First-principles data

r²SCAN run on tetragonal FeIr5In4 in P4/mmm finished: net magnetic moment = 0.4 μB/atom
HSE run on monoclinic ZnMoO4 (zinc molybdenum oxide) in P2/c, Zr-on-Mo substitution, substituted fraction x = 1/4 finished: calculated widest gap near the Fermi level = 3.447 eV, calculated gap between filled and empty levels = 0.000 eV; vs expt.: undoped ZnMoO4 (wolframite, P2/c): band gap 3.22 eV
HSE06+D3 run on orthorhombic TaVSe5 in Pmn2_1 finished: volume = 31 Å³/atom
PET-OMAD-S (machine-learned potential) run on (010) orthorhombic Ta3W2Mo3 surface in Immm, 9.0 Å thick film finished: surface energy = 3.1 J/m2
GGA-PBEsol run on MgCd3Ir4Rh4Al4 in P-43m finished: energy of mixing from MgIrRhAl and CdIrRhAl in the F-43m structure = 0.359 meV/atom
r²SCAN run on (010) orthorhombic Hf3Pt2PdZnIn2 surface in Amm2, 19.3 Å thick film finished: density of states within about 0.2 eV of the Fermi level = 0.496 states/eV per atom
HSE run on monoclinic Ga2Al4As3Sb3 in Pm, neutral As vacancy (site 2 of 3), 24-atom supercell, referenced to the pure elements (remark: doubtful: it includes the strain energy of another functional's geometry) finished: formation energy = 3.9 eV
PET-OMAD-S (machine-learned potential) run on SnGe5 in P21/m, (001) surface, 10.1 Å film, hydrogen-capped finished: surface energy relative to the bulk and H2 molecules = 0.287 J/m²
r²SCAN run on (100) monoclinic Ti3Zr2C2N3 surface in C2/m, 13.5 Å thick film finished: mean distance to the nearest neighbour = 2.098 Å, distance between the film's outermost nuclei = 12.31 Å, shortest distance between two atoms = 1.966 Å
r2SCAN+rVV10 run on rhombohedral NpO2F2 (neptunyl difluoride) in R-3m, ultrathin sheet, 2-layer stack (remark: doubtful) finished: work function = 7.6 eV
HSE run on rhombohedral CaBi2ZrO6 in R3, neutral Zr-on-Bi antisite defect (site 2 of 2), 30 atoms/cell finished: calculated widest gap near the Fermi level = 1.785 eV, calculated gap between filled and empty levels = 1.785 eV, net spin moment of the cell = 1 μB
MS-B86bl run on tetragonal IrPt in P4/nmm, Rh-on-Ir substitution, substituted fraction x = 1/16 (remark: doubtful: it includes the strain energy of another functional's geometry) finished: substitution energy = -0.2 eV
r²SCAN run on Ga6P5Sb in P3m1, neutral Sb vacancy, 48-atom cell finished: mean outward shift of the defect site's first shell of neighbours = -0.351 Å, largest shift of a host atom = 0.640 Å
GGA-PBEsol run on ScSbSe2Te, neutral Te vacancy (next to 3 Sb) in a sheet, 30 atoms/cell (remark: doubtful) finished: ionization energy = 4.8 eV
r²SCAN run on CaMg3Zn8 in Cm, neutral Mg vacancy (next to 4 Mg and 12 Zn), 36-atom cell finished: mean outward shift of the defect site's first shell of neighbours = -0.030 Å, largest shift of a host atom = 0.207 Å
HSE03 run on PdNi2Al3 in P4/mmm, (110) surface, 10.3 Å film finished: density of states within about 0.2 eV of the Fermi level = 0.337 states/eV per atom
HISS run on (100) beta-NaFeO2-type lithium indium disulfide surface, 10.3 Å thick film finished: calculated smallest direct gap = 3.273 eV; vs expt.: bulk LiInS2 (orthorhombic wurtzite-type (beta-NaFeO2 type), Pna21): band gap 3.57 eV (single crystal, 300 K, optical absorption edge)
r2SCAN+rVV10 run on monoclinic Pt3Cu8 in C2/m, Fe-on-Pt substitution (next to 11 Cu and 1 Pt), substituted fraction x = 1/9 finished: density of states within about 0.4 eV of the Fermi level = 0.369 states/eV per atom, spin polarisation near the Fermi level = -15.51 %, net spin moment of the cell = 3.348 μB, largest spin moment on one atom = 3.187 μB
HISS run on MoAl2 in Cmcm, (001) surface, 5.5 Å film finished: calculated band gap = 0.0 eV; vs expt.: bulk MoAl2 (phase not stated): band gap 0 eV (metallic, no gap)
HISS run on trigonal MgCd2ZnSe4 in P3m1 finished: calculated band gap = 2.3 eV
mBEEF run on (11-20) trigonal RuCo2Ag surface in P3m1, 7.9 Å thick film finished: net magnetic moment = 1.2 μB/atom
r²SCAN run on (0001) rhombohedral Ir2CuAl4 surface in R-3m, 13.3 Å thick film finished: work function = 4.0 eV
r²SCAN run on orthorhombic Pb3ZnSTe3 in Amm2 finished: bulk modulus = 32 GPa
r²SCAN run on (11-20) hexagonal Nb2CSi surface in P6_3/mmc, 6.4 Å thick film finished: mean distance to the nearest neighbour = 2.229 Å, distance between the film's outermost nuclei = 4.723 Å, shortest distance between two atoms = 2.074 Å
GGA-PBEsol run on CoIn2, (101) film, about 8 Å thick finished: lattice constant a = 6.230 Å, lattice constant b = 8.407 Å, mean distance to the nearest neighbour = 2.565 Å, height between the outermost atoms = 6.814 Å
HSE run on monoclinic Ca6Si2SO in C2/m finished: hole mass (harmonic mean over directions) = 0.249 m_e
r2SCAN+SOC run on monoclinic Y6AsSb5 in C2/m finished: density of states within about 0.4 eV of the Fermi level = 0.117 states/eV per atom
GGA-PBEsol run on dittmarite-type KH2CoPO5, Si-on-P substitution, substituted fraction x = 1/4 finished: net spin moment of the cell = 13 μB, largest spin moment on one atom = 2.674 μB
r2SCAN+D3(BJ) run on monoclinic TaCoTe2 in P2_1/c finished: formation energy = -0.3 eV/atom
PET-OMat-S (machine-learned potential) run on Lu4B3C4 in P2/m, N substituting for C (site 2 of 2), 1 in 16 finished: substitution energy = -2.6 eV
HISS run on (101) tetragonal HfTi2Al4 surface in I4/mmm, 12.4 Å thick film finished: calculated band gap = 0.0 eV
r²SCAN run on hexagonal Sn2SiGe in P6_3mc finished: volume = 28 Å³/atom